Calculated properties

| Compound | Space group | Case | Functional | Remark | Result | expt. |
|---|---|---|---|---|---|---|
| MnMo2Hf | P3m1 | - | r2SCAN meta-GGA | - | formation energy 0.0 eV per atom | - |
| ZrScMgN3 | Cmcm | (010) surface plane | r2SCAN meta-GGA | - | surface energy 1.2 J/m² | - |
| TiHf3N5 | C2/m | - | r2SCAN meta-GGA | - | density 10.64 g/cm³; energy above competing phases 27 meV/atom; cohesive energy 7.16 eV/atom; states at Fermi level 0.22 per eV per atom | - |
| NbMg2N3 | I4/m | - | r2SCAN meta-GGA | - | volume 16 Å³ per atom | - |
| Cd3Pr2Sb4 | Pc | - | r²SCAN+rVV10 | - | density 6.65 g/cm³; energy above competing phases 15 meV/atom; states at Fermi level 0.09 per eV per atom | - |
| BaMgS2 | Pnma | - | r²SCAN+rVV10 | - | formation energy -2.0 eV per atom | - |
| Cu2Mn2C | P-3m1 | - | r2SCAN meta-GGA | - | density 7.38 g/cm³; cohesive energy 4.30 eV/atom; states at Fermi level 0.426 per eV per atom | - |
| Ga7ZnAu4 | P-43m | - | r2SCAN meta-GGA | - | magnetic moment 0.0 μB per atom | - |
| MgCuO2 | P4/mmm | - | r²SCAN+U | - | largest atomic moment 0.56 μB; magnetisation 0.00 T; lead of parallel spins over the best other order -165 meV per magnetic atom | - |
| Ba4CuN3 | P21/c | - | r2SCAN meta-GGA | - | magnetic moment 0.0 μB per atom | - |
| trivanadium pentoxide (V3O5) | P2_1/c | - | r²SCAN+U | - | largest atomic moment 1.46 μB; magnetisation 0.65 T; lead of parallel spins over the best other order 7.3 meV per magnetic atom | V3O5 (P2/c): ordered moment = 0.67 μB (for V, 1.5 K, neutron powder diffraction) |
| GaFe3 | Pm-3n | - | r2SCAN meta-GGA | - | magnetic moment 1.9 μB per atom | - |
| IrCoO3 | P-1 | - | r²SCAN+U | the magnetic order is undecided | largest atomic moment 2.52 μB; magnetisation 0.00 T | - |
| Mo4B | Pmmn | - | r2SCAN meta-GGA | - | volume 14 Å³ per atom | - |
| Zr2O3(CO3) | P21/c | - | r²SCAN+rVV10 | - | theoretical band gap 3.1 eV | - |
| K2NiC25NPF10 | P1 | - | HSE06 hybrid DFT | - | theoretical least direct gap 0.32 eV | - |
| La2MgPtSe5 | Pnma | - | r²SCAN+rVV10 | - | magnetic moment 0.0 μB per atom | - |
| iridium oxide (IrO2) | P4_2/mnm | - | r2SCAN meta-GGA | - | volume 11 Å³ per atom | volume = 10.68 Å³/atom (diffraction) |
| Li3WO4(OH) | P63mc | - | r2SCAN meta-GGA | - | density 3.30 g/cm³; energy above competing phases 39 meV/atom; cohesive energy 5.09 eV/atom | - |
| Bi2CaO4 | C2/m | - | HSE06 hybrid DFT | - | theoretical least direct gap 3.18 eV | - |
| Mg19SbC2ON7S2 | P6_3/mmc | - | HSE06 hybrid DFT | - | theoretical least direct gap 1.53 eV | - |
| HgTiNa | Cmcm | - | r2SCAN meta-GGA | the magnetic order is undecided | largest atomic moment 1.15 μB; magnetisation 0.00 T; size of the spin polarisation at Fermi level 0.00 %; lead of parallel spins over the best other order -4 meV per magnetic atom | - |
| Fe5Si2S | I4/mmm | - | r2SCAN meta-GGA | the magnetic order is undecided | magnetic moment 1.1 μB per atom | - |
| VCaN2 | R-3m | double counting: fixed, bands: r2scan, kelvin: 600 | r²SCAN+DMFT at 600 K with a fixed double counting | - | magnetic ions' share of the states at the poorer edge of the gap by DMFT, taken as 0 if there is no gap or a wide band sets it 0.00 % | - |
| VZn3O5 | P2_1 | - | r²SCAN+U | - | density 4.62 g/cm³; energy above competing phases 65 meV/atom | - |
| AlSc6Lu2N9 | R-3 | - | HSE06 hybrid DFT | - | density 6.20 g/cm³; energy above competing phases 103 meV/atom | - |
| CuTm2O4 | I4/mmm | - | r²SCAN+U | - | formation energy -3.1 eV per atom | - |
| ZnGaPO | P21/c | - | r²SCAN+rVV10 | - | formation energy -1.0 eV per atom | - |
| CuAsF5 | P-1 | - | r²SCAN+rVV10 | - | density 3.86 g/cm³; energy above competing phases 32 meV/atom; cohesive energy 3.74 eV/atom | - |
| BiAl3Te6 | P-1 | - | r²SCAN+rVV10 | - | density 5.23 g/cm³; energy above competing phases 55 meV/atom; cohesive energy 3.29 eV/atom | - |
| Sn4Pb2SrBa2 | C2/m | - | r²SCAN+rVV10 | - | theoretical band gap 0.0 eV | - |
| ZnIrRh2MgY | P3m1 | - | the RPA on the bulk modulus (on r²SCAN's orbitals) | - | bulk modulus by the RPA 146 GPa | - |